First-principles data

According to GW (G0W0@PBE), calcite-type InBO₃ has a computed minimum direct band gap of 4.876 eV.
At the HSE06@PBE level, a two-dimensional structure of ZnTeO₄ (keeping the ZnWO₄ lattice) shows a computed minimum direct band gap of 4.004 eV.
According to DFT (PBEsol), scheelite-type VLuO₄ has a computed minimum direct band gap of 2.502 eV. In the lab, VLuO4 (I41/amd) shows a band gap of 3.79 eV (normal-incidence reflectance maximum).
According to DFT-LDA, LiNaB₂Br₈ [Amm2] has a computed minimum direct band gap of 4.455 eV.
At the HSE06@PBE level, indium gallium aluminum phosphide (In₃GaAl₂P₆) [P3m1] shows a computed minimum direct band gap of 1.618 eV.
According to PBE+D3(BJ), cinnabar (HgS) [P3₂21] has a computed minimum direct band gap of 1.286 eV. Experimentally, it has a band gap of 2.0 eV (red form).
At the PW91 level, HgAgAsS₃ [Cc] shows a computed minimum direct band gap of 1.280 eV. In experiments on it, the optical gap is 1.9 eV (at an unstated temperature).
According to DFT-LDA, ZnAu₂SiS₄ [I4̄2m] (under an applied pressure of 2 GPa) has a computed minimum direct band gap of 0.273 eV.
According to HSE06@PBE, Li₇SbO₆ [R3] (+3.6% shear, axes [11̄00] and [112̄0]) has a computed minimum direct band gap of 5.589 eV.
At the GLLB-SC level, a two-dimensional structure of tin selenide (SnSe) (keeping the GeSe lattice) shows a computed minimum direct band gap of 1.824 eV.
According to PW91, barium lead niobium oxide (Ba₃PbNb₂O₉) [P6₃/mmc] has a computed minimum direct band gap of 2.881 eV.
According to DFT (PBE), wolframite NbInO₄ (+3.6% shear, axes [001] and [010]) has a computed minimum direct band gap of 3.282 eV.
At the mBJ level, thortveitite-type Y₂Si₂O₇ (-0.8% strain applied along the [001] axis) shows a computed minimum direct band gap of 6.881 eV.
According to HSE06@PBE, MgZnCl4 [P2/m] (on the lattice of CdZnCl4) has a computed minimum direct band gap of 5.344 eV.
At the DFT (r2SCAN) level, calcium magnesium arsenide (CaMg₂As₂) [P3̄m1] (+1.6% (0001) biaxial strain) shows a computed minimum direct band gap of 2.107 eV.
At the HSE06@PBE level, strontium zinc phosphide (SrZn₂P₂) [P3̄m1] (+1.5% shear, axes [112̄0] and [0001]) shows a computed minimum direct band gap of 1.768 eV. As measured, unstrained SrZn2P2 (P-3m1) has a smallest direct gap of 1.89 eV (powder, diffuse reflectance).
At the optB88-vdW level, bismuth tantalum bromide (BiTaBr₈) [P2/m] shows a computed minimum direct band gap of 0.656 eV.
According to DFT (r2SCAN), mercury zinc sulfide (HgZn₃S₄) [P3m1] (+3.38% shear, axes [11̄00] and [112̄0]) has a computed minimum direct band gap of 1.107 eV.
According to hybrid DFT (HSE06), In2SSe2 [P-3m1] (+2% biaxial strain in the (0001) plane) has a computed minimum direct band gap of 1.200 eV.
At the DFT (PBEsol) level, Sc₂O₂Se [I4/mmm] (under an applied pressure of 10 GPa) shows a computed minimum direct band gap of 2.070 eV.
At the PBE+D3(BJ) level, magnesium zinc oxide (MgZnO₂) [R3̄m] (-1% (0001) biaxial strain) shows a computed minimum direct band gap of 3.024 eV. Experimentally, MgZnO2 (alloy, P63mc) has a band gap of 4.5 eV (film).
According to LDA (VWN), HfPtS4 [P2/m] (-3.6% biaxial strain in the (100) plane) has a computed minimum direct band gap of 0.656 eV.
At the HSE03 level, GaAl2Sb3 [P3m1] shows a computed minimum direct band gap of 1.100 eV.
At the DFT (PBE) level, 6H-SiC [P6₃mc] (+2.4% (112̄0) biaxial strain) shows a computed minimum direct band gap of 2.973 eV. Measurements on unstrained SiC (cubic, F-43m) find a smallest direct gap of 6.0 eV (300 K).
At the HSE06+D4 level, InTe [R3m] shows a computed minimum direct band gap of 0.855 eV. In the lab, InTe (tetragonal TlSe-type, I4/mcm) shows a band gap of 0.4 eV (77 K, scanning tunnelling spectroscopy).
According to vdW-DF-C09, Li₃Bi intermetallic [P6₃/mmc] (+0.8% strain applied along the [112̄0] axis) has a computed minimum direct band gap of 0.792 eV.
At the DFT-LDA level, a two-dimensional structure of cadmium chloride (CdCl₂) shows a computed minimum direct band gap of 3.801 eV.
At the HSE06@PBE level, a two-dimensional structure of GeBi₂Te₄ (uniaxially strained in-plane by +1.6%, normal to a shortest lattice vector, remaining dimensions unchanged) shows a computed minimum direct band gap of 1.458 eV.
According to hybrid DFT (HSE06), a sheet of Hf2Zr2Se3S5 has a computed minimum direct band gap of 1.535 eV.
At the PBE+D3(BJ) level, NiPS3 [C2/m] (-0.5% biaxial strain in the (001) plane) shows a computed minimum direct band gap of 0.725 eV. In the lab, unstrained NiPS3 (monoclinic, C2/m) shows a band gap of 1.6 eV (approximate).
At the DFT (PBE) level, indium gallium aluminum sulfide (In₂GaAlS₆) [P6̄m2] shows a computed minimum direct band gap of 0.415 eV.
At the DFT (PBEsol) level, magnesium mercury indium sulfide (MgHgIn₄S₈) [F4̄3m] (+1.5% (110) biaxial strain) shows a computed minimum direct band gap of 0.870 eV.